First-principles data

Ni5Co3Si8 (Pm)
functional: LAK
remark: doubtful: it includes the strain energy of another functional's geometry
formation enthalpy: -0.27 eV per atom

ordered W0.5Mo0.5Se2, 2D slab, +1% in-plane biaxial strain
functional: GFN1-xTB (tight binding)
electron effective mass m*: 0.54 mₑ

InB7N8 (Cmm2)
functional: r2SCAN+rVV10
electron effective mass m*: 0.73 mₑ

CuIO3 (P63)
functional: MACE-MPA-0 (machine-learned potential)
remark: doubtful: it relaxed to a cell whose proportions differ from the given one's by over 8%; without LO-TO splitting
highest phonon wavenumber at q = 0 (without LO–TO splitting): 637 1/cm

GeSi2N4 (P21/m)
functional: GLLB-SC
computed smallest valence-to-conduction band gap at the same k-point: 5.854 eV

Ga2Bi2V2O9 (Pbam)
functional: PBE+U
formation enthalpy: -2.16 eV per atom

NiCo2Rh (P3m1)
functional: DFT (r2SCAN)
net magnetic moment μ: 1.26 μB per atom

GaAl2N3 (P3m1), P3m1 order with 33% unlike pairs
functional: DFT-PBEsol
computed smallest valence-to-conduction band gap at the same k-point: 3.064 eV
measured: GaAl2N3 (alloy, P63mc): band gap 4.87 eV (film, optical transmittance and reflectance)

V3MoO8 (Cm), under 12 GPa pressure
functional: vdW-DF-C09
mean density of states in a window of roughly ±0.4 eV centred on E_F: 0.405 states/eV per atom

ordered Hg0.5Cd0.5Se0.25S0.25Te0.5 (Pmm2), ε_biax = -0.5% in the (001) plane
functional: Stillinger-Weber (force field)
energy relative to the unstrained structure: 0.291 meV atom⁻¹
mean in-plane stress (negative in compression): -0.313 GPa

Ru3RhCo2Al6 (Cmmm)
functional: BLYP
remark: doubtful: it includes the strain energy of another functional's geometry
formation enthalpy: -0.69 eV per atom

TaBa2ScO6 (P4/mmm), P4/mmm chemical order, 33% hetero-pairs
functional: DFT-PBEsol
theoretical density: 7.171 g/cm^3
mean nearest-neighbour distance: 2.163 Å

GaInZnTe4 (C2), ε_biax = +3% in the (001) plane
functional: LAK
hole effective mass (harmonic mean over directions): 0.269 mₑ

Zn5MgO6 (R3), ε_biax = -1% in the (0001) plane
functional: DFT-PBEsol
electron effective mass m*: 0.18 mₑ

Zn3Cd3SSe5 (P3m1)
functional: DFT-PBEsol
remark: without LO-TO splitting
highest phonon wavenumber at q = 0 (without LO–TO splitting): 314 1/cm

HfAl2BaO6 (R32)
functional: HSE06@PBE
computed bandgap energy: 5.05 eV

Si3Sb4 (I-43d)
functional: PET-MAD-S 1.6 (machine-learned potential)
incompressibility: 37 GPa

SnAu2La2As (P-6m2), ε_biax = -3% in the (0001) plane
functional: DFT-PBE
volume per atom: 25.3 A^3/atom

ordered BaZr0.5Ti0.5O3 (P4/mmm)
functional: MACE-MPA-0 (machine-learned potential)
volume per atom: 14.2 A^3/atom

ordered AlP0.25Sb0.5As0.25 (Pmm2)
functional: GW (G0W0@PBE)
computed bandgap energy: 1.27 eV

Ni3PtGe2Si2 (Amm2)
functional: DFT-PBEsol
volume per atom: 13.1 A^3/atom

ZnGeN2 (P-6m2), with the lattice vectors of ZnSiN2
functional: PBE+D3(BJ)
Fermi-level density of states: 0.291 states/eV per atom

SnSi5 (P3m1)
functional: GFN1-xTB (tight binding)
Hill-averaged shear modulus G_H: 35.12 GPa
polycrystalline Young's modulus (Hill): 91.34 GPa
elastic stiffness coefficient c11: 124.9 GPa
elastic stiffness coefficient c12: 51.40 GPa
elastic stiffness coefficient c13: 45.92 GPa
elastic stiffness coefficient c33: 151.6 GPa

Au2In (P63/mmc)
functional: PET-OMat-S (machine-learned potential)
remark: without LO-TO splitting
highest phonon wavenumber at q = 0 (without LO–TO splitting): 134 1/cm